First-principles data

C15 YRh₂, (001) in-plane biaxial strain of -2.25%, no out-of-plane cell relaxation / rev-vdW-DF2 / calculated VBM–CBM gap: 0.00 eV
GeIn₂Te₄, isolated sheet, biaxial in-plane strain ε = -1.5% / LDA / calculated VBM–CBM gap: 0.00 eV
YAlN₂ in #160 / HSE06@PBE / calculated VBM–CBM gap: 2.88 eV
rock-salt CsCl in Fm-3m, +1% uniaxial strain along [111], other dimensions held / GW (G0W0@PBE) / calculated VBM–CBM gap: 7.58 eV [observed: unstrained CsCl (Pm-3m): band gap 8.3 eV]
ordered Si₀.₅Ge₀.₅ in #156, uniaxial strain ε = +0.5% along [11̄00] / HSE06@PBE / calculated VBM–CBM gap: 0.86 eV [observed: Si0.5Ge0.5 (alloy, amorphous): optical gap 1.43 eV (film, hydrogenated a-Si,Ge:H, about 50 at.% Ge, magnetron sputtered, Tauc plot)]
rock salt TiN, at the lattice parameters of GaN / r²SCAN / calculated VBM–CBM gap: 0.00 eV [observed: unstrained TiN (rock-salt (B1), Fm-3m): band gap 0 eV (a metal, no gap)]
NaIn2 in I4/mmm / r²SCAN / calculated VBM–CBM gap: 0.00 eV
La₅YO₉ in #146, +2.4% biaxial strain parallel to (0001) / HSE06@PBE / calculated VBM–CBM gap: 5.42 eV
Sr₂TiMoO₆ in #225 / HSE06 / calculated VBM–CBM gap: 0.00 eV
Li₂ZrMoO₄ in #187, -1.5% biaxial strain parallel to (0001) / rVV10 / calculated VBM–CBM gap: 0.00 eV
zinc-blende AlAs in F-43m, +0.75% biaxial strain in the (001) plane / GLLB-SC / calculated VBM–CBM gap: 2.48 eV [observed: unstrained AlAs (F-43m): band gap 2.2 eV (298 K)]
ScSbSTe₂, isolated sheet / HSEsol (remark: doubtful: the step to a band edge, which was taken from another method's bands, may not hold here) / calculated VBM–CBM gap: 0.74 eV
YGaAl4N6 in Cm / PBE0@PBE / calculated VBM–CBM gap: 4.65 eV
ordered PbSe₀.₆Te₀.₄ in #12, -1% biaxial strain parallel to (001) / AM05 / calculated VBM–CBM gap: 0.32 eV
ZrO₂ in #137, +2.4% biaxial strain parallel to (001) / GGA-PBEsol / calculated VBM–CBM gap: 3.49 eV [observed: unstrained ZrO2 (tetragonal, P42/nmc): band gap 5.8 eV]
SrCu₂Ga in #166 / GGA-PBEsol / calculated VBM–CBM gap: 0.00 eV